Benchmark for GdScGe (I4/mmm)

Lattice constant a: calculated: GGA-PBEsol 4.193 Å | expt.: 4.256 Å (powder X-ray diffraction); 4.259 Å (295 K, powder diffraction)
Net moment: calculated: GGA-PBE 2.62 μB/atom; PBEsol+SOC 2.59 μB/atom; rMS-RPBEl 2.66 μB/atom; v2-sregTM 2.635 μB/atom; r²SCAN 2.683 μB/atom; GGA-PBEsol 2.61 μB/atom; HSE 2.649 μB/atom; HSE12s 2.647 μB/atom; MS0 2.662 μB/atom | expt.: 2.37 μB/atom (from the magnetisation at 70 kOe); 2.333 μB (saturation moment per atom, approximate); 2.467 μB (saturation moment per atom, magnetization at 70 kOe)
Lattice constant c: calculated: GGA-PBEsol 15.55 Å | expt.: 15.598 Å (295 K, powder diffraction); 15.524 Å (powder X-ray diffraction)